- LuInN$_{2}$ [P4/mmm]: PBEsol+D3(BJ) computed band gap E$_{g}$ 0.0 eV
- IrPt$_{2}$ [Immm]: WC computed band gap E$_{g}$ 0.0 eV
- InGaAl₂S₅O [P1]: PBE+rVV10L computed band gap E$_{g}$ 1.4 eV
- BPS$_{4}$ [I222], +1.2% equibiaxial strain in (001): PBEsol+D3 computed band gap E$_{g}$ 1.5 eV; vs expt.: unstrained BPS4 (alloy, Ibam): band gap 3.3 eV (UV-vis-NIR spectroscopy)
- theta-Al$_{2}$O$_{3}$, +1.12% shear deformation between [001] and [010]: HSE06+D3(BJ) computed band gap E$_{g}$ 6.3 eV; vs expt.: unstrained Al2O3 (θ, C2/m): band gap 7.4 eV
- 1T-TiBr$_{2}$, cell parameters taken from TiTe$_{2}$: r²SCAN+rVV10 computed band gap E$_{g}$ 0.0 eV
- 2H-MoTe2 [P63/mmc], +2% uniaxial strain along [11-20]: MS2 computed band gap E$_{g}$ 0.8 eV; vs expt.: MoTe2 (P63/mmc): band gap 1.04 eV (unstrained, layered flake in photodetector)
- Ni$_{2}$Al [P$\bar{3}$m1], uniaxial [11$\bar{2}$0] strain of +4.5%, laterally clamped: r2SCAN computed band gap E$_{g}$ 0.0 eV